DFT results

GGA-PBEsol gives O6RuSr2Ti (P4/mmm) (-2.25% biaxial strain in the (001) plane, other dimensions held) an electronic DOS in a window of about ±0.2 eV centered on the Fermi energy of 0.314 states/eV per atom, an E_strain of 20.07 meV per atom and a mean in-plane stress σ∥ (positive = tensile) of -12.44 GPa.

GGA-PBE gives Ge4Mo3Si4V (Imm2) a formation energy per atom of -0.3 eV atom⁻¹.

MACE-MPA-0 (machine-learned potential) predicts that a nanosheet of ReS2Se2Ti has a formation energy per atom of -0.7 eV atom⁻¹.

rVV10 predicts that lead(II) chloride (P3m1) has a cell volume per atom of 31 Å³/atom. Experiment gives PbCl2 (Pnma) a volume of 25.91 Å³/atom (diffraction).